Crystal & Space group & System & experimental value & Method & Remark & Result \\
\hline
HBiSe$_{2}$O$_{6}$ & Cmc2$_{1}$ & neutral Bi on the Se site (BiSe) (site 2 of 2), 60-atom supercell, referenced to the pure elements & - & MACE-MPA-0 (machine-learned potential) & doubtful: it includes the strain energy of another functional's geometry & formation energy 0.3 eV \\
kesterite CZGS & I-4, No. 82 & Ru$_\text{Ge}$, 1 out of 4 & undoped Cu2ZnGeS4 (I-4): band gap 2.07 eV (300 K, optical transmission) & HSE06 & - & calculated widest gap near the Fermi level 1.409 eV; calculated gap between filled and empty levels 1.409 eV \\
Ti$_{5}$In$_{4}$Ga & P4/mmm & - & - & SevenNet-0 (machine-learned potential) & - & bulk modulus 102 GPa \\
RbCuO$_{2}$(1 0 0) slab & Cmcm & 9.7 Å thick film & - & HSE06 & - & ionization potential 4.7 eV \\
SrSeO$_{4}$(0 0 1) slab & P2$_{1}$/c & 10.4 Å thick film & - & HSE06 & - & electron affinity 2.8 eV \\
PdAuAg4 & C2/m & (010) surface, 8.1 Å film & - & LDA & - & density of states within about 0.2 eV of the Fermi level 0.263 states/eV per atom \\
BaPdZnAl & R3m & neutral Zn on the Al site (ZnAl), 32-site supercell & - & r²SCAN & - & density of states within about 0.4 eV of the Fermi level 0.651 states/eV per atom \\
Ta$_{7}$Nb$_{9}$ & Pm$\bar{3}$m & neutral Nb-site vacancy (VNb) (next to 1 Nb and 7 Ta), Nb-rich limit, 32-atom supercell & - & r²SCAN & - & formation energy 3.1 eV \\
Sr$_{2}$IrNi & R3m & neutral Sr interstitial (Sr$_{i}$), 28-atom supercell, referenced to the pure elements & - & HSE06 & doubtful: it includes the strain energy of another functional's geometry & formation energy 2.0 eV \\
Ag2CoAlF7 weberite & - & Cl substituting for F (next to 2 Co), 1 in 28 & - & PBEsol & doubtful: two programs disagree under PBEsol & substitution energy 1.4 eV \\
Ta$_{6}$Cr$_{5}$Mn & Immm & - & - & HSE06 & doubtful: it includes the strain energy of another functional's geometry & formation energy 0.4 eV per atom \\
Hf$_{2}$TiSe$_{6}$ & P$\bar{3}$1m & ultrathin sheet, number of layers: 2 & - & r2SCAN+D3(BJ) & - & electron affinity 5.3 eV \\
Sr2In2Al & C2/m & (001) surface, 10.5 Å film & - & PBEsol & - & work function 3.0 eV \\
Nb$_{2}$CSb & R$\bar{3}$m & - & - & r²SCAN & - & density of states within about 0.4 eV of the Fermi level 0.600 states/eV per atom \\
NbPd(1 0 0) slab & C2/m & 13.6 Å thick film & - & PBEsol & - & work function 4.5 eV \\
RaFeTeO$_{6}$ & P312 & neutral F in an interstitial position (F$_{i}$), 27-atom supercell, referenced to the pure elements & - & r2SCAN+rVV10 & doubtful: the reference from which the result counts may be unsound & formation energy -2.1 eV \\
NbW$_{4}$(1 0 0) slab & C2/m & 19.4 Å thick film & - & r2SCAN+SOC & doubtful: it includes the strain energy of another functional's geometry & surface energy 3.8 J/m² \\
CuAlSTe & Cc & - & - & GAM & - & bulk modulus 47 GPa \\
CaRh$_{2}$GaSi & I4mm & - & - & PBEsol & - & density of states within about 0.2 eV of the Fermi level 0.410 states/eV per atom; shear modulus (Hill average) 57.59 GPa; Young's modulus (Hill average) 148.3 GPa; elastic constant C11 187.7 GPa; elastic constant C12 93.97 GPa; elastic constant C13 80.44 GPa \\
Fe$_{8}$N(1 0 1) slab & I4/mmm & 12.4 Å thick film & - & HSE06 & - & density of states within about 0.2 eV of the Fermi level 0.354 states/eV per atom; spin polarisation near the Fermi level -36.07 %; largest spin moment on one atom 3.178 μB \\
SrCuAs & - & slab cut parallel to the (11$\bar{2}$0) plane, roughly 8 angstroms thick, using the ordered phase's crystallographic axes, outermost arsenic atoms replaced by antimony & - & HSE06 & - & calculated smallest direct gap 0.330 eV \\
Ag$_{3}$In$_{4}$Sn & P3m1 & Ga on the In site (GaIn) (next to 3 Ag and 9 In), 1 in every 16 substituted & - & r2SCAN+rVV10+SOC & doubtful: it includes the strain energy of another functional's geometry & substitution energy 0.1 eV \\
Cd$_{3}$Zn$_{5}$Se$_{8}$ & Pmm2 & neutral Zn-site vacancy (VZn) (site 5 of 5), 32-atom supercell, referenced to the pure elements & - & PBEsol & - & formation energy 3.3 eV \\
Ta$_{2}$CrFeRu$_{2}$ & C2/m & - & - & PBEsol & - & density of states within about 0.4 eV of the Fermi level 1.081 states/eV per atom; spin polarisation near the Fermi level -7.22 %; largest spin moment on one atom 1.292 μB \\
Nb$_{2}$Pd(1 0 0) slab & Fmmm & 9.0 Å thick film & - & optB86b-vdW & - & work function 4.1 eV \\
TaNbV2O6 & R3 & Ti substituting for V (site 1 of 2), 1 in 8 & - & optPBE-vdW & - & density of states within about 0.4 eV of the Fermi level 0.434 states/eV per atom; spin polarisation near the Fermi level -8.58 %; net spin moment of the cell 10.97 μB; largest spin moment on one atom 1.938 μB \\
C49 TiSi$_{2}$(1 1 0) slab & - & 6.8 Å thick film & - & PET-OMat-S (machine-learned potential) & - & surface energy 1.8 J/m² \\
Sr$_{2}$MgAg(1 1 0) slab & P4/mmm & 8.3 Å thick film & - & HSE06 & doubtful: it includes the strain energy of another functional's geometry & surface energy 0.5 J/m² \\
YGaN$_{2}$(11$\bar{2}$0) slab & P3m1 & 5.3 Å thick film & - & rSCAN & - & electron affinity 2.6 eV \\
Chevrel-phase SrMo$_{6}$Se$_{8}$ & - & Te on the Se site (TeSe) (3-fold site), 1 in every 16 substituted & - & optB88-vdW & doubtful: it includes the strain energy of another functional's geometry & substitution energy 1.0 eV \\
Rb$_{2}$SbF$_{5}$(0 0 1) slab & Cmcm & 10.2 Å thick film & - & PBEsol & - & electron affinity 1.8 eV \\
AuCuNi$_{3}$Sn$_{2}$ & P1 & - & - & r²SCAN & - & lattice constant a 3.944 Å; lattice constant b 5.133 Å; lattice constant c 6.205 Å \\